Computed values

| formula | symmetry | case | method | remark | result | experiment |
|---|---|---|---|---|---|---|
| Ca₄AsSbO | #107 | - | PBEsol+D3 | without LO-TO splitting | ω_max(Γ) 407 cm⁻¹ | - |
| Pb5Se4Te | R-3m | - | HSE | - | theoretical minimum direct band gap 0.862 eV | - |
| Y₂Se₃ | #12 | (001) in-plane biaxial strain of +1.5% | r²SCAN | - | volume per atom 29.5 Å^3/atom | - |
| CdPb₄STe₄ | #166 | - | GGA-PBEsol | without LO-TO splitting | ω_max(Γ) 186 cm⁻¹ | - |
| CuAu-ordered GaAlAs2 | P-4m2 | at 8 GPa | r²SCAN | - | volume per atom 20.9 Å^3/atom | - |
| zincblende ZnSe | #216 | strained +2.25% in shear between [110] and [001] | Stillinger-Weber (force field) | - | ΔE vs. the undeformed cell 1.091 meV/atom; shear stress σs 0.683 GPa | - |
| AuSn2Bi | C2/m | - | r²SCAN | - | volume per atom 26.8 Å^3/atom | - |
| TiAg₃LiSe₃S | #160 | - | r²SCAN | - | electron effective mass m* 1.76 m_0 | - |
| Mg4PtZnGe2 | P-6m2 | - | optB86b-vdW | - | theoretical Eg 0.00 eV | - |
| InPd₃ | #221 | (111) in-plane biaxial strain of +0.75% | HSE | - | Fermi-surface average of vF 5.227 10⁵ m/s; ΔE vs. the undeformed cell 1.341 meV/atom; mean biaxial stress (tension positive) 1.746 GPa | - |
| ilmenite-type SnZnO₃ | - | under uniaxial strain of +2.4% in the [0001] direction | GGA-PBEsol | - | lowest zone-center optical phonon frequency (negative if imaginary) 107.6 cm⁻¹ | - |
| Be₂Hg₂CdTe₅ | #160 | - | r²SCAN | - | theoretical Eg 0.50 eV | - |
| NiSr₂BaO₄ | #15 | external pressure of 7.5 GPa | MACE-MPA-0+D3(BJ) (machine-learned potential) | - | lowest zone-center optical phonon frequency (negative if imaginary) 54.95 cm⁻¹ | - |
| AlB2-type MgB2 | P6/mmm | - | r²SCAN | - | near-Fermi-level density of states (DOS, window half-width ≈ 0.4 eV) 0.214 states/eV per atom; unscreened plasma energy averaged over polarisation directions 7.127 eV; unscreened plasma energy in the basal plane 7.256 eV; intraband plasma frequency ωp (E ∥ c) 6.863 eV; direction-averaged ρλ 9.232 10⁻¹⁶ Ω m²; (ρλ)_ab 8.621 10⁻¹⁶ Ω m² | plasma energy 6.3 eV (roughly, along c, from the spectral weight below 1.7 eV, at room temperature, by ellipsometry and reflectivity, on a single crystal), plasma energy 6.3 eV (in the basal plane, 295 K, ellipsometry and reflectivity) |
| MgScAg2 | Fm-3m | on the lattice of MgScCu2 | HSEsol | - | near-Fermi-level density of states (DOS, window half-width ≈ 0.2 eV) 0.438 states/eV per atom; Fermi-surface average of vF 7.250 10⁵ m/s | - |
| LuCsO₂ | #166 | - | SG4 | - | electron effective mass m* 0.43 m_0 | - |